Computed values

Q: What does SCAN give for orthorhombic ordered GeZr0.5Hf0.5O3 in No. 38 (remark: doubtful: it includes the strain energy of another functional's geometry)?
A: The E_f is -2.60 eV per atom.

In experiments on AlN (F-43m), the smallest direct gap is 5.93 eV (film, spectroscopic ellipsometry).
Q: What does DFT (PBE) give for AlN in P-6m2?
A: The calculated lowest direct band-gap energy E_dir is 1.606 eV.

Task: estimate the WC result for trigonal As3GaSb2 in No. 156 (cell parameters taken from In2GaAs3).
Answer: calculated electronic band gap 0.00 eV

Task: estimate the DFT (PBEsol) result for rhombohedral FeF3 in R-3c (+1.12% shear strain between [11-20] and [1-100]).
Answer: mean nearest-neighbor separation 1.934 angstrom, shortest F nearest-neighbour distance 1.932 angstrom and longest F–X distance (X = first-shell neighbor) 1.938 angstrom